At the DFT-PBE level, FeCo2Ni2 (space group I4/mmm) shows a DOS near EF (about ±0.2 eV) of 1.137 states/eV per atom, a spin polarization near EF of -70.64 % and a largest local spin magnetic moment μ_spin of 2.577 μB.
Experimentally, unstrained Gd2Sn2O7 (pyrochlore, Fd-3m) has an ordered moment of 6 μB (for Gd, 0.1 K, powder neutron diffraction). According to DFT-PBE, pyrochlore Gd2Sn2O7 (biaxially strained by -1.5% in the (001) plane) has a largest local spin magnetic moment μ_spin of 6.774 μB, a strain energy per atom of 6.542 meV/atom and a mean in-plane stress σ∥ (positive = tensile) of -4.970 GPa.
At the PET-OMat-S (machine-learned potential) level, Si2CGe (space group P3m1) shows a softest optical mode frequency at q = 0 (negative if unstable) of 136.2 cm⁻¹.
At the DFT-r2SCAN level, Ta3VO10 (space group Pm) (-1.5% biaxial strain in the (001) plane) shows a hole conductivity effective mass (directional harmonic mean) of 2.485 m_e, a strain energy per atom of 6.486 meV/atom and a mean in-plane stress σ∥ (positive = tensile) of -5.459 GPa.
According to rSCAN, PbCdSTe (space group P4/mmm) (external pressure of 2 GPa) has an atomic volume of 27.0 Å^3/atom.
According to DFT-PBEsol, Y2InGaO6 (space group P-3m1) has an atomic volume of 14.0 Å^3/atom.
According to DFT-PBE, SrAl6ZrO12 (space group C2) (biaxially strained by -3% in the (100) plane) has a largest Sr–ligand distance in the first coordination shell of 2.393 angstrom and a lattice strain Δd/d0 of the (100) planes of 1.717 %.
At the DFT-PBEsol level, Li2TaNbS6 (space group P4/m) (at 6 GPa) shows a DOS near EF (about ±0.2 eV) of 0.218 states/eV per atom.
In experiments on TbN (Fm-3m), the volume is 15.01 Å³/atom (diffraction). At the DFT-PBE level, TbN (space group Fm-3m) shows an atomic volume of 14.8 Å^3/atom.
According to r2SCAN+D3(BJ), NbMo3Se8 (space group Pmm2) (+3% uniaxial strain along [001], other dimensions held) has a DOS near EF (about ±0.4 eV) of 0.252 states/eV per atom, a strain energy per atom of 9.365 meV/atom and a uniaxial stress (+ tensile, − compressive) of 4.868 GPa.
At the DFT-PBEsol level, Mg4TeSSe2 (space group Pm) shows an average distance from the Mg site to its 4 nearest neighbors of 2.597 angstrom.
At the DFT-r2SCAN level, InN (space group Fm-3m) (using the YN cell parameters) shows a Voigt–Reuss–Hill shear modulus of 57.68 GPa, a polycrystalline Young's modulus (Hill) of 140.8 GPa, an elastic constant C11 of 111.7 GPa, an elastic constant C12 of 70.06 GPa and an elastic constant C44 of 110.7 GPa.
When NiFe2 (alloy, Fm-3m) is measured, the bulk modulus is 101.6 GPa (298 K, adiabatic). According to PET-OMat-S (machine-learned potential), NiFe2 (space group I4/mmm) has an incompressibility of 162 GPa.
According to DFT-r2SCAN, B2 NiGa (space group Pm-3m) has an elastic constant C44 of 96.54 GPa and a Poisson's ratio (Voigt–Reuss–Hill average) of 0.370.
At the DFT (LDA) level, RuH3 (space group R-3c) (external pressure of 12 GPa) shows a theoretical bandgap energy of 0.00 eV.
According to PET-OMat-S (machine-learned potential), Ru2CoNi (space group P3m1) has an incompressibility of 229 GPa.
According to RPBE, PtPdCl8 (space group Imm2) (remark: without LO-TO splitting) has a maximum zone-center phonon frequency (no LO-TO splitting) of 336 cm⁻¹.
According to MACE-MPA-0 (machine-learned potential), Pt2Al3 (space group P-3m1) has an atomic volume of 16.2 Å^3/atom.
According to DFT-PBEsol, MgO (space group P42/mnm) (under uniaxial strain of +2% in the [001] direction, other dimensions fixed) has a CBM effective mass of 0.35 m_e.
At the MACE-MPA-0 (machine-learned potential) level, Mn6AgNi (space group P4/mmm) shows an atomic volume of 13.1 Å^3/atom.
According to HSE06+D3(BJ), Ga2NP (space group P-4m2) has a theoretical bandgap energy of 0.33 eV.
According to DFT-PBE, TaNbMn4 (space group Amm2) has a theoretical band gap on the k-point mesh, which may exceed the true gap (0 if below 0.1 eV) of 0.00 eV.
According to DFT-r2SCAN, CaTiO3 (space group Imma) (using the SrTiO3 cell parameters) (remark: doubtful) has a CBM effective mass of 0.81 m_e.
At the DFT-HSE06 level, YPaO4 (space group I41/amd) (biaxially strained by +4.5% in the (001) plane) shows a theoretical lowest direct bandgap of 4.173 eV.